Calculated properties

- Se (space group P3_121): DFT (LDA) elastic tensor component C33 130.5 GPa, elastic tensor component C44 60.84 GPa, Hill-averaged Poisson ratio 0.255 [experiment: C33 = 83.6 GPa (at room temperature, on a single crystal), C44 = 14.9 GPa (hexagonal, single crystal, 300 K), Poisson's ratio = 0.27]
- AlGaMgO4 (space group R3m), under an applied pressure of 6 GPa: DFT (r2SCAN) V/N 10.0 Å³/atom
- ordered Zr0.5Ti0.5O2 (space group Cm), uniaxial [010] strain of +0.8%: DFT-PBEsol lattice parameter along the a axis 12.76 Å, length of lattice vector b 3.896 Å, lattice parameter c 6.759 Å, mass density 4.196 g/cc, mean nearest-neighbour (NN) spacing 1.914 Å, shortest O–X distance (X in the first shell) 1.741 Å [experiment: unstrained Zr0.5Ti0.5O2 (orthorhombic, Pbcn): density = 5.15 g/cm³ (theoretical density from unit cell)]
- LiMn4O8 (space group R-3m), uniaxial [0001] strain of +2%: DFT (LDA) maximum local spin moment 2.529 μ_B
- ordered Sn0.5Ge0.5Se2 (space group P-3m1), under +4.5% shear between [0001] and [1-100]: r2SCAN+rVV10 electronic DOS in a window of about ±0.4 eV centered on the Fermi energy 0.203 states/eV per atom
- HfVO4 (space group Pc): HSEsol magnetization M 0.17 Bohr magnetons per atom
- Mn2FeCo (space group P4/mmm), uniaxial [001] strain of +2%: LDA (VWN) theoretical electronic band gap 0.00 eV
- Pb3HfTi2O9 (space group Pmm2): DFT-PBEsol shear modulus (VRH average) 36.00 GPa, aggregate Young's modulus Y (VRH) 97.30 GPa
- C40 CrSi2, uniaxial [0001] strain of +2.4%: hybrid DFT (HSE06) theoretical E_g (direct) 1.670 eV [experiment: unstrained CrSi2 (P6222): smallest direct gap = 0.67 eV (optical absorption)]
- CuSn4 (space group Ccce): DFT (r2SCAN) (remark: doubtful) electronic DOS in a window of about ±0.2 eV centered on the Fermi energy 0.402 states/eV per atom
- ScTaZnAs (space group Pmmn): DFT (r2SCAN) lattice parameter along the a axis 3.586 Å, length of lattice vector b 5.304 Å, lattice parameter c 7.848 Å, mass density 8.147 g/cc, mean nearest-neighbour (NN) spacing 2.607 Å
- YSc5In2N8 (space group R3m), uniaxial [11-20] strain of +1.5%: DFT (r2SCAN) harmonic mean of the directional hole effective masses 0.454 m₀, strain energy E_s 2.806 meV atom⁻¹, σ (uniaxial, tension positive) 4.934 GPa
- ordered Hf0.5Zr0.5O2 (space group P-4m2), (001) in-plane biaxial strain of +1.2%: DFT-PBEsol ε_s 106.9 [experiment: Hf0.5Zr0.5O2 (ferroelectric orthorhombic, Pca21): static permittivity = 40 (film, 10 nm, C-V measurement)]
- BiRuO3 (space group P4mm): DFT (LDA) electronic DOS in a window of about ±0.2 eV centered on the Fermi energy 0.525 states/eV per atom
- P3Sb (space group Pm): DFT-PBEsol mass density 4.408 g/cc, mean nearest-neighbour (NN) spacing 2.353 Å, length of lattice vector b 3.635 Å, lattice parameter c 5.524 Å, ⟨d_NN⟩ (P site, 6-fold coordination) 2.772 Å
- KCr4Mn3O12 (space group Im-3): PBE+U V/N 10.4 Å³/atom
- CoCu5Sn6 (space group P-3m1): DFT-PBE electronic DOS in a window of about ±0.4 eV centered on the Fermi energy 0.458 states/eV per atom
- MgGeN2 (space group P3m1), uniaxial [0001] strain of +3%: DFT (r2SCAN) (remark: without LO-TO splitting) highest-frequency Γ mode without LO–TO splitting 818 cm-1
- ordered Hf0.5Zr0.5N (space group P-3m1), uniaxial [11-20] strain of +0.75%: MACE-MPA-0 (machine-learned potential) strain energy E_s 0.825 meV atom⁻¹, σ (uniaxial, tension positive) 2.939 GPa
- In2NP (space group P3m1), under +4.5% shear between [1-100] and [0001]: DFT-PBE (remark: without LO-TO splitting) highest-frequency Γ mode without LO–TO splitting 466 cm-1
- Ta2VN3 (space group P-6): PET-OMat-S (machine-learned potential) formation enthalpy -1.06 eV/atom
- SnGeTeSe (space group Cm): DFT-PBE theoretical E_g (direct) 0.187 eV
- ordered SnS1.5Te0.5 (space group P3m1): PBE+D3(BJ) electronic DOS in a window of about ±0.2 eV centered on the Fermi energy 0.233 states/eV per atom
- Tl2Ni2O3F2 (space group C2/m): DFT (r2SCAN) maximum local spin moment 1.600 μ_B